Simulation summary

Task: estimate the HISS result for tetragonal scheelite BiVO4 (structure from r2SCAN relaxation).
Answer: calculated least direct gap 3.87 eV

Task: estimate the HSE06+D3 result for alpha-La2S3.
Answer: calculated least direct gap 1.61 eV
Experiment gives La2S3 (γ, Th3P4-defect structure, I-43d) an optical gap of 2.9 eV.

Q: What does r2SCANh give for Gd3Ga5O12 [Ia-3d]?
A: The calculated least direct gap is 5.01 eV.
Measurements on Gd3Ga5O12 (Ia-3d) find a band gap of 5.66 eV (single crystal, spectroscopic ellipsometry and transmittance).

Task: estimate the revTPSS result for AlN.
Answer: calculated least direct gap 4.11 eV
In the lab, it shows a band gap of 6.2 eV (wurtzite, 298 K).

Task: estimate the GGA-PBE result for PbCl2-type ThS2 [Pnma].
Answer: calculated least direct gap 1.04 eV

Q: What does r2SCAN+D4 give for Na3AlF6 [P21/c]?
A: The calculated least direct gap is 8.10 eV.

Task: estimate the PBE0 result for NdScO3 [Pnma] (remark: 4f levels left out).
Answer: calculated least direct gap 6.93 eV
In experiments on NdScO3 (Pnma), the band gap is 5.52 eV (film, ellipsometry).

Task: estimate the mBJ result for Nd10OSe14 [I4_1/acd, tetragonal] (structure from r2SCAN with the rVV10 vdW correction) (remark: 4f levels left out).
Answer: calculated least direct gap 1.96 eV

Task: estimate the r²SCAN result for Cr2(SO4)3 [R-3].
Answer: calculated least direct gap 2.79 eV

Task: estimate the r2SCAN0 result for γ-CuI [F-43m] (on the r2SCAN+rVV10 structure).
Answer: calculated least direct gap 3.72 eV
In experiments on CuI (F-43m), the band gap is 2.95 eV (298 K).

Task: estimate the B3LYP result for BaCuTeF [P4/nmm, tetragonal] (structure from r2SCAN relaxation).
Answer: calculated least direct gap 2.35 eV
In experiments on it, the band gap is 2.3 eV (298 K, bulk sample).

Task: estimate the GGA-PBEsol result for RbAuI3 [C2/m].
Answer: calculated least direct gap 0.51 eV

Task: estimate the r2SCAN0 result for CoSb3 [Im-3, cubic].
Answer: calculated least direct gap 1.57 eV
Experiment gives it a band gap of 0.04 eV (skutterudite, p-type, low-temperature quantum oscillations, Shubnikov-de Haas).

Task: estimate the LAK result for ZnAs [Pbca].
Answer: calculated least direct gap 1.17 eV

Q: What does PBE0 give for dimorphite (As4S3) (remark: it relaxed far from the starting structure)?
A: The calculated least direct gap is 3.98 eV.

Q: What does r2SCAN0 give for beta-NaBH4 [P4_2/nmc, tetragonal]?
A: The calculated least direct gap is 8.71 eV.

Task: estimate the HSE06+D3 result for Li2O [Fm-3m, cubic].
Answer: calculated least direct gap 7.82 eV

Q: What does r²SCAN give for defect chalcopyrite HgGa2S4 [I-4]?
A: The calculated least direct gap is 2.04 eV.
Experimentally, HgGa2S4 (I-4) has a smallest direct gap of 2.84 eV (thiogallate, 300 K, optical).

Task: estimate the HSE result for CdI2-type MgI2 [P-3m1].
Answer: calculated least direct gap 4.81 eV

Task: estimate the r2SCAN0 result for Li2Mo2O5(SeO3)2 [Pmn21] (on the r2SCAN structure).
Answer: calculated least direct gap 4.72 eV

Q: What does r2SCANh give for Ga4SnSe7 [Pc, monoclinic]?
A: The calculated least direct gap is 2.75 eV.
In the lab, Ga4SnSe7 (Pc) shows a band gap of 2.55 eV (monoclinic, single crystal).

Task: estimate the HISS result for paraelectric SbSI [Pnma, orthorhombic] (structure from r2SCAN with the rVV10 vdW correction).
Answer: calculated least direct gap 2.66 eV
Measurements on it find a smallest direct gap of 1.88 eV (paraelectric, along c, 298 K, E parallel to c, absorption edge).

Task: estimate the G0W0@r2SCAN result for Ba4B11O20F [Cmc21] (on the r2SCAN structure).
Answer: calculated least direct gap 8.02 eV

Task: estimate the G0W0@r2SCAN result for ZnAs2 [P2_1/c, monoclinic] (structure from r2SCAN relaxation).
Answer: calculated least direct gap 1.08 eV
In experiments on ZnAs2 (P21/c), the band gap is 0.92 eV.

Q: What does QSGW give for B2 CsAu (structure from r2SCAN relaxation)?
A: The calculated least direct gap is 3.63 eV.

Task: estimate the PBE0 result for bixbyite La2O3.
Answer: calculated least direct gap 5.84 eV
Experiment gives La2O3 (C-form, Ia-3) an optical gap of 5.6 eV (film, onset of strong absorption, UV absorption edge).

Task: estimate the GGA-PBEsol result for SiI4 [Pa-3, cubic].
Answer: calculated least direct gap 2.72 eV

Q: What does PBE0 give for CdCl2-type NiCl2?
A: The calculated least direct gap is 5.13 eV.
In the lab, NiCl2 (R-3m) shows a band gap of 4.7 eV (single crystal, 100 K, photoconductivity).

Q: What does r2SCANh give for Cs2Ba3(P2O7)2 [P212121]?
A: The calculated least direct gap is 6.40 eV.

Q: What does PBE0 give for Ti4O7 [P-1, triclinic] (using the r2SCAN+U-optimized structure)?
A: The calculated least direct gap is 1.99 eV.

Q: What does GGA-PBE give for NaFeO2 [Pna21]?
A: The calculated least direct gap is 1.62 eV.

Q: What does GGA-PBEsol give for BaV2O5(SeO3) [Pnma, orthorhombic]?
A: The calculated least direct gap is 1.92 eV.
Experiment gives it a band gap of 2.13 eV (powder, UV-vis diffuse reflectance).